Q: What does hybrid DFT (HSE06) give for a (010) film of Mg2BN2Br (roughly 10 Å in thickness, outermost B sites occupied by Al)?
A: The computed band gap is 2.90 eV.

Task: estimate the BLYP result for the Ba2SrSeO6 (110) surface [Fm-3m] (thickness t = 11.8 Å).
Answer: computed band gap 1.96 eV

Q: What does DFT-PBEsol give for HfPd4Zn5 [P4/mmm]?
A: The computed band gap is 0.00 eV.

Task: estimate the hybrid DFT (HSE06) result for Cs2SnBr4I2 [I4/mmm].
Answer: computed band gap 1.95 eV
In the lab, Cs2SnBr4I2 (alloy, Fm-3m) shows an optical gap of 1.63 eV (film, UV-vis-NIR absorption edge).

Task: estimate the hybrid DFT (HSE06) result for the rutile vanadium dioxide (101) surface (thickness t = 4.8 Å) (remark: doubtful).
Answer: computed band gap 1.46 eV
As measured, bulk VO2 (P21/c) has a band gap of 0.6 eV.

Task: estimate the HSE06+D3 result for a sheet of lithium hafnium chloride [R-3] (1 layer thick).
Answer: computed band gap 5.70 eV

Q: What does rev-vdW-DF2 give for indium(III) bromide [C2/m]?
A: The computed band gap is 2.24 eV.

Q: What does hybrid DFT (HSE06) give for the Mn2CrCGe (100) surface [I4/mcm] (thickness t = 5.2 Å)?
A: The computed band gap is 0.00 eV.

Task: estimate the DFT (LDA) result for the K2MgCoH6 (11-20) surface [P-3m1] (thickness t = 5.7 Å).
Answer: computed band gap 0.00 eV

Q: What does M05 give for V2Se3SN6Cl4 [P1]?
A: The computed band gap is 2.27 eV.

Task: estimate the DFT-PBEsol result for the TiVZn4 (110) surface [P4/mmm] (thickness t = 7.7 Å).
Answer: computed band gap 0.00 eV

Q: What does r²SCAN+D3(BJ) give for the ordered Mg0.2Zn0.8O (010) surface [Immm] (thickness t = 4.3 Å)?
A: The computed band gap is 1.72 eV.
Measurements on Mg0.2Zn0.8O (alloy, wurtzite, P63mc) find an optical gap of 3.75 eV (film, 300 K, nominal composition, Mg fraction 0.1725 by EDX, Tauc plot of absorption).